First-principles data

r2SCAN+U predicts that FeOF in Pnma, No. 62 has an incompressibility of 104 GPa.
r2SCAN+rVV10 gives CuLi₄B₄ in P3̄m1, No. 164 an atomic volume of 11.1 Å³ per atom.
r²SCAN predicts that the (101) surface of Yb2TaN3 in C2/c has a surface energy σ of 1.15 J/m^2.
r2SCAN+rVV10 predicts that Th₂CAs in R3̄m, No. 166 has a shear modulus μ of 69 GPa and a Young's modulus of 175 GPa.
r²SCAN predicts that Bi₂TeO₆ in Cmce, No. 64 has a ΔEf of -1.25 eV per atom.
GGA-PBEsol predicts that SrAl3Si in P4/nmm has a density ρ of 3.14 g/cc, an energy above the convex hull of competing phases of 11 meV/atom and a density of states at the Fermi level of 0.42 per eV per atom.
r²SCAN predicts that cubic perovskite PbCsCl₃ has an atomic volume of 36.5 Å³ per atom. When it is measured, the volume is 35.22 Å³/atom (diffraction).
r²SCAN gives ThBi₂₄Pb₃Te₁₂Se₁₂S₄ in Cm, No. 8 a magnetic moment of 0.00 Bohr magnetons per atom.
HSE predicts that ordered Ba₀.₂₅Sr₀.₇₅Te in Pm3̄m, No. 221 has a calculated Eg of 2.43 eV.
r2SCAN+rVV10 predicts that Pt₂Sb₃Te in Pm, No. 6 has an atomic volume of 24.1 Å³ per atom.
r2SCAN+rVV10 predicts that Er₂TeSe₂ in Immm, No. 71 has a ΔEf of -1.98 eV per atom.
r²SCAN predicts that La11AgAl6B60 in Pmm2 has an incompressibility of 150 GPa.
r²SCAN gives VO₂(B) in C2/m, No. 12 a weighted surface energy of the Wulff shape of 0.74 J/m^2, a fraction of the Wulff shape covered by the predominant {hkl} family of 38 %, a flatness of the Wulff construction of 1.12, an equilibrium crystal shape (ECS) elongation of 1.12, an ECS sphericity of 0.85 and a 5 nm particle formation energy of -2.565 eV per atom.
r2SCAN+U gives W₄Ni₃LiO₁₆ in P1̄, No. 2 a ΔEf of -1.95 eV per atom.
r²SCAN gives Sr23SiO24 in Pm a shear modulus μ of 48 GPa and a Young's modulus of 122 GPa.
HSE gives BiIrS in P213 a calculated Eg of 1.41 eV.